With optB88-vdW, we obtain for MoWSe2Te2 (P3m1, #156) (-1% (0001) biaxial strain) a V/N of 24.1 Å3/atom.

With rev-vdW-DF2, we obtain for α-GeSe (Pnma) a calculated E_gap of 0.65 eV. In experiments on it, the band gap is 1.2 eV (optical).

Calculations on ZrSSe (C2/m, #12) (at the lattice parameters of SnSSe) with PBE+D3(BJ) yield a directionally averaged hole effective mass (harmonic mean) of 0.347 mₑ.

With PET-OMat-S (machine-learned potential), we obtain for Zn6SSe3Te2 (P3m1) (at 1.5 GPa) a V/N of 24.3 Å3/atom.

With DFT-LDA, we obtain for Sc2InN3 (P-3m1) (remark: doubtful: it includes the strain energy of another functional's geometry) a formation enthalpy of -1.54 eV/atom.

With PET-OMat-S (machine-learned potential), we obtain for NiB (P63/mmc, #194) (+1% (0001) biaxial strain) a strain energy per atom of 2.057 meV/atom and a half-trace of the in-plane stress tensor (compression negative) of 3.340 GPa.

Calculations on Al2CoTi (Fm-3m, #225) (at the lattice parameters of FeCoAl2) with DFT (PBE) yield a magnetic moment per atom of 0.32 μ_B/atom.

With DFT-LDA, we obtain for Fe2YSi2 (I4/mmm, #139) (+2% (001) biaxial strain) a density of states N(E) averaged over approximately E_F ± 0.2 eV of 0.802 states/eV per atom.

With DFT (PBE), we obtain for Sn2Pb2SeSTe2 (Pm, #6) (-1% (001) biaxial strain) (remark: doubtful: the gap is so narrow that the bands may be inverted) a directionally averaged hole effective mass (harmonic mean) of 0.230 mₑ.

With DFT (PBEsol), we obtain for Na2NiCl4 (I41/amd) (no spin) an a-axis lattice constant of 7.946 Å, a unit cell dimension c of 9.135 Å, a calculated density of 2.838 g/cm³ and an average distance from each atom to its closest neighbor of 2.370 Å.

Calculations on hcp Cd (+1% (0001) biaxial strain) with AM05 yield an average band velocity magnitude at E_F of 12.35 10⁵ m/s.

Calculations on β-AlAgO2 (+2.4% (010) biaxial strain) with MACE-MPA-0 (machine-learned potential) yield a V/N of 13.6 Å3/atom. In experiments on unstrained AlAgO2 (Pna21), the volume is 12.73 Å³/atom (diffraction).